Simulation summary

We ran HSE06+D3(BJ) on a 2D sheet of Nb$_2$Mo$_3$S$_7$Se$_3$ (Cm, #8) (1-layer slab) and found that its calculated minimum direct band gap is 0.669 eV. We ran HSE on the (010) surface of LaSeO$_3$F (P2$_1$/m, #11) (d$_{slab}$ = 7.4 Å) (remark: doubtful: the cells may differ in a second way, such as a distortion that only some of them made, so their differences needn't come from the stated change) and found that its calculated minimum direct band gap is 5.943 eV. We ran HSEsol on the (100) surface of Cs$_2$CuAuCl$_2$Br$_4$ (I4/mmm, #139) (d$_{slab}$ = 11.2 Å) and found that its calculated minimum direct band gap is 1.508 eV. We ran GGA-PBEsol on imiterite (Ag$_2$HgS$_2$) (P2$_1$/c, #14) and found that its calculated minimum direct band gap is 0.501 eV. When the (11$\bar{2}$0) surface of ordered Cd$_{0.25}$Hg$_{0.75}$Te (R3m, #160) (d$_{slab}$ = 11.5 Å) is calculated with HISS, the calculated minimum direct band gap is 1.427 eV. We ran HSE on the (10$\bar{1}$0) surface of strontium telluride SrTe (P6$_3$/mmc, #194) (d$_{slab}$ = 8.0 Å) and found that its calculated minimum direct band gap is 2.850 eV. Measurements on bulk SrTe (Fm-3m) find a smallest direct gap of 3.6 eV (optical spectroscopy). We ran HSE on the (10$\bar{1}$0) surface of HfPo (P6$_3$/mmc, #194) (d$_{slab}$ = 6.4 Å) and found that its calculated minimum direct band gap is 0.688 eV. We ran HISS on the (100) surface of MgCu2GeSe4 (I-42m) (8.6 Å film) and found that its calculated minimum direct band gap is 2.054 eV. When ordered PbSe$_{0.5}$Te$_{0.5}$ (R3m, #160) is calculated with HSE, the calculated minimum direct band gap is 1.790 eV. As measured, PbSe0.5Te0.5 (alloy, Fm-3m) has a band gap of 0.3 eV (300 K, optical gap). We ran HSE06+D3(BJ) on ordered In$_{0.75}$Ga$_{0.25}$Se (Cm, #8) and found that its calculated minimum direct band gap is 1.246 eV. When the (110) surface of Ga$_2$SiS (I$\bar{4}$2d, #122) (d$_{slab}$ = 7.8 Å) is calculated with BEEF-vdW, the calculated minimum direct band gap is 1.323 eV. We ran HSE on the (100) surface of CaAlSiN$_3$ (P2$_1$, #4) (d$_{slab}$ = 4.9 Å) and found that its calculated minimum direct band gap is 2.870 eV. When bulk CaAlSiN3 (Cmc21) is measured, the optical gap is 5.3 eV (powder, absorption edge, approximate, diffuse reflection). We ran HSE on the (11$\bar{2}$0) surface of cesium lithium iridium bromide Cs$_2$LiIrBr$_6$ (P$\bar{3}$m1, #164) (d$_{slab}$ = 14.9 Å) and found that its calculated minimum direct band gap is 2.986 eV. When the (110) surface of Al$_2$AsBi (I$\bar{4}$2d, #122) (d$_{slab}$ = 4.3 Å) is calculated with TPSS, the calculated minimum direct band gap is 1.830 eV. When the (100) surface of RbMgBi (P4/nmm) (7.4 Å film) is calculated with LDA, the calculated minimum direct band gap is 0.329 eV. We ran r²SCAN on the (10$\bar{1}$1) surface of radium cadmium antimonide RaCd$_2$Sb$_2$ (P$\bar{3}$m1, #164) (d$_{slab}$ = 11.1 Å) and found that its calculated minimum direct band gap is 1.024 eV.